DFT results

Q: What does HISS give for AgCuGa$_{2}$S$_{2}$Te$_{2}$ [#5]?
A: The atomic volume is 24.2 Å^3/atom.

Task: estimate the DFT (PBEsol) result for Zr6IrPd [I4/mmm].
Answer: bulk elastic modulus 128 GPa

Q: What does MACE-MPA-0 (machine-learned potential) give for MnIr [#65] (remark: not the ground state; without LO-TO splitting)?
A: The maximum zone-center phonon frequency (no LO-TO splitting) is 253 cm⁻¹.

Q: What does WC give for Ti$_{4}$C$_{2}$GeSn [#187]?
A: The electronic density of states near the Fermi level (within about 0.2 eV) is 0.420 states/eV per atom.

Q: What does MACE-MPA-0 (machine-learned potential) give for DyCoSi$_{3}$ [#107]?
A: The modulus of rigidity (Hill average) is 62.20 GPa, the Hill-averaged Young's modulus is 160.1 GPa, the C11 is 202.3 GPa, the C12 is 72.68 GPa, the C13 is 86.84 GPa and the C33 is 233.4 GPa.

Q: What does HSEsol give for ScSb [P63/mmc]?
A: The calculated energy gap is 0.00 eV.

Task: estimate the mBJ result for ordered ZnSe$_{0.75}$Te$_{0.25}$ [#160].
Answer: direction-averaged hole mass m$_{h}$ (harmonic mean) 0.392 mₑ

Q: What does r2SCAN meta-GGA give for InAl3AsSb3 [R3m]?
A: The lowest q = 0 optical phonon frequency ν$_{opt}$ (minus sign if imaginary) is 58.57 cm⁻¹.

Task: estimate the MS0 result for Ta$_{2}$RuAl [#71].
Answer: ΔE$_{f}$ -0.38 eV per atom

Task: estimate the HSE06 hybrid DFT result for TlGa$_{2}$AlAs$_{4}$ [#121].
Answer: electron effective mass 0.05 mₑ

Task: estimate the SevenNet-l3i5 (machine-learned potential) result for Ga$_{3}$Al$_{2}$N$_{4}$P [#8].
Answer: ΔE$_{f}$ -0.67 eV per atom

Task: estimate the HSE12 result for NiAs-type MgSe (-1.5% (0001) biaxial strain).
Answer: calculated energy gap 3.57 eV
Experimentally, unstrained MgSe (zinc blende, F-43m) has a band gap of 4.05 eV (300 K).

Task: estimate the r2SCAN meta-GGA result for W$_{3}$Zn$_{2}$CdAl$_{6}$ [#69] (remark: without LO-TO splitting).
Answer: maximum zone-center phonon frequency (no LO-TO splitting) 398 cm⁻¹

Task: estimate the DFT-LDA result for Ba$_{4}$TeO$_{3}$ [#221].
Answer: direction-averaged hole mass m$_{h}$ (harmonic mean) 0.599 mₑ

Q: What does HSE06 hybrid DFT give for Ti$_{4}$Pt$_{4}$In$_{2}$BiSb [#82] (uniaxial [110] strain of +4.5%)?
A: The calculated min. direct gap is 1.038 eV.

Task: estimate the r2SCAN meta-GGA result for Mn2C [Pnnm].
Answer: total magnetic moment per atom 1.77 μ_B/atom

Task: estimate the DFT (PBEsol) result for ScGaAl$_{2}$N$_{4}$ [#8].
Answer: ΔE$_{f}$ -1.28 eV per atom

Q: What does SevenNet-l3i5 (machine-learned potential) give for HfGeO$_{4}$ [#141]?
A: The atomic volume is 11.8 Å^3/atom.
In experiments on HfGeO4 (I41/a), the volume is 10.34 Å³/atom (diffraction).

Task: estimate the HSE06+D3(BJ) result for InSbSe$_{3}$ [#11].
Answer: ΔE$_{f}$ -0.46 eV per atom

Task: estimate the rVV10 result for Cu$_{2}$Se [#12].
Answer: theoretical density 6.678 g/cm3, mean NN distance 2.475 angstrom, lattice constant a 7.686 angstrom, b lattice parameter 3.880 angstrom, lattice parameter β (conventional cell) 98.77 deg and average nearest-neighbor distance at the 6-coordinate Se site 2.577 angstrom
Experimentally, Cu2Se (phase not stated) has a density of 6.84 g/cm³ (294 K).

Q: What does r2SCAN meta-GGA give for La$_{2}$ScSnN [#123]?
A: The free-carrier plasma energy averaged over all directions is 3.211 eV, the ω$_{p}$ (basal plane) is 2.977 eV, the intraband plasma energy for polarisation parallel to the c axis is 3.635 eV, the (ρλ)_avg over directions is 15.72 10⁻¹⁶ Ω m², the bulk resistivity × MFP, basal plane is 16.54 10⁻¹⁶ Ω m² and the ρ$_{0λ}$ along c is 14.29 10⁻¹⁶ Ω m².

Q: What does LDA (VWN) give for Sc$_{2}$RuP [#38]?
A: The electronic density of states near the Fermi level (within about 0.2 eV) is 0.620 states/eV per atom and the average Fermi velocity is 3.080 10⁵ m/s.

Q: What does BEEF-vdW give for In$_{2}$Ga$_{3}$P$_{4}$Sb [#160]?
A: The ΔE$_{f}$ is -0.24 eV per atom.

Task: estimate the RPA@r2SCAN result for wurtzite AlAs.
Answer: energy difference ΔE with respect to the zincblende phase 4.90 meV/atom